We ran HSE06 on the (11-20) surface of Cu6Al in R-3m (6.5 Å film) and found that its calculated band gap is 0.00 eV. We ran HSE06 on a lanthanum-on-strontium substitution in Sr$_{2}$MgAg intermetallic in No. 225 (1-in-16 replacement) and found that its density of electronic states g(E) within roughly 0.4 eV on either side of the Fermi level is 0.708 states/eV per atom. We ran r2SCAN on SrMg$_{2}$Ag$_{4}$ intermetallic in No. 139 and found that its ΔE$_{f}$ is -0.23 eV per atom. We ran PBEsol on Bi$_{4}$SiGeO$_{10}$ in No. 8 and found that its V/N is 14.1 A^3/atom. We ran PBEsol+DMFT on the (010) facet of FeNi$_{5}$ intermetallic in No. 65 (slab thickness = 10.4 Å) and found that its largest long-lived d-shell local moment in the paramagnetic state is 2.449 μB and its largest instantaneous d-shell magnetic moment is 2.697 μB. When a neutral La vacancy (next to 4 Al and 4 Mg) in MgLa3Al2 in P-3m1 (48-atom cell, from the pure elements) is calculated with r2SCAN, the E$_{form}$ is 1.32 eV. We ran PBEsol on the (110) surface of RhNiCu4 in P4/mmm (5.4 Å film) and found that its avg. NN distance r$_{NN}$ is 2.464 Å, its distance between the top and bottom atomic planes of the slab is 3.693 Å and its minimum distance between any two atoms is 2.399 Å. When a germanium-on-cobalt substitution in a sheet of cobalt aluminum chloride CoAlCl$_{6}$ (1-in-4 replacement) is calculated with PBEsol, the total spin magnetic moment of the cell is 1 μB and the largest local magnetic moment (spin contribution) is 0.270 μB. When Nb$_{6}$CoRh intermetallic in No. 200 is calculated with PBEsol, the V/N is 16.2 A^3/atom. We ran LDA on a (100) thin film of rubidium indium iodide RbIn$_{4}$I$_{5}$ (~11 Å thick ({310} of the parent cubic lattice), outermost In replaced by Tl) and found that its E$_{vac}$ − E$_{CBM}$ is 2.79 eV. We ran BEEF-vdW on CaZrNbVO$_{8}$ in No. 119 and found that its Voigt–Reuss–Hill shear modulus is 31.32 GPa, its VRH Young's modulus is 86.87 GPa, its elastic stiffness coefficient c$_{11}$ is 215.2 GPa, its elastic stiffness coefficient c$_{12}$ is 68.48 GPa, its elastic stiffness coefficient c$_{13}$ is 83.35 GPa and its elastic stiffness coefficient c$_{33}$ is 258.4 GPa. When the cesium rubidium potassium bromide CsRbK$_{4}$Br$_{6}$ in No. 12 is calculated with r2SCAN+rVV10, the average electron effective mass is 0.39 mₑ. We ran rev-vdW-DF2 on a neutral rhodium-site vacancy in Ca$_{2}$RhAl$_{3}$ intermetallic in No. 166 (24 atoms per supercell) and found that its density of electronic states g(E) within roughly 0.4 eV on either side of the Fermi level is 0.527 states/eV per atom. When In substituting for Cu (site 1 of 2) in Sr2Cu3O5 in Cmmm (1 in 12) is calculated with PBEsol+D3(BJ) (remark: doubtful: it includes the strain energy of another functional's geometry), the substitutional energy is -0.96 eV. We ran optPBE-vdW on a (101) film of MgZr2Au3 (about 12 Å thick ({301} on the underlying tetragonal axes), with Hg for the outermost Au) and found that its density of electronic states g(E) within roughly 0.2 eV on either side of the Fermi level is 0.822 states/eV per atom. We ran r2SCAN on a neutral silicon-site vacancy in yttrium gold silicide YAuSi in No. 194 (24 atoms per supercell) and found that its average nearest-neighbor outward relaxation at the defect site is 0.001 Å and its maximum host-atom displacement is 0.043 Å. We ran HSE06 on a neutral lithium antisite on the iron site (site 3 of 3) in lithium niobium iron oxide Li$_{4}$NbFe$_{3}$O$_{12}$ in No. 3 (40 atoms per supercell) (remark: not the ground state) and found that its calculated max. energy gap near E$_{F}$ is 1.030 eV, its calculated ε(lowest unoccupied) − ε(highest occupied) is 0.430 eV, its total spin magnetic moment of the cell is 15 μB and its largest local magnetic moment (spin contribution) is 2.712 μB. We ran r2SCAN+rVV10 on Co$_{2}$Ni$_{3}$ intermetallic in No. 166 and found that its magnetic moment is 1.16 μ_B/atom. We ran PBEsol on NbVMo6 in Amm2 and found that its density of electronic states g(E) within roughly 0.4 eV on either side of the Fermi level is 0.535 states/eV per atom. We ran HISS on the fluorite CaF$_{2}$ (311) surface (slab thickness = 6.5 Å) and found that its calculated E$_{g}$ (direct) is 9.149 eV. Measurements on bulk CaF2 (Fm-3m) find a smallest direct gap of 12.1 eV (far-UV reflectance). When MgYCu in P-62m is calculated with r2SCAN, the a-axis lattice constant is 7.469 Å and the length of lattice vector c is 3.968 Å. As measured, it has a = 7.445, c = 3.995 Å. When the (100) surface of TaVO5 in P4/n (10.2 Å film) is calculated with r2SCAN (remark: doubtful: it includes the strain energy of another functional's geometry), the surface formation energy is 0.89 J/m². We ran EAM (force field) on the (11-20) facet of CoCu$_{5}$Al intermetallic in No. 160 (slab thickness = 5.1 Å) and found that its surface formation energy is 1.69 J/m². We ran N12-SX on the (100) surface of Y2Pd2Au in P4/mbm (3.7 Å film) (remark: doubtful: it includes the strain energy of another functional's geometry) and found that its surface formation energy is 1.43 J/m².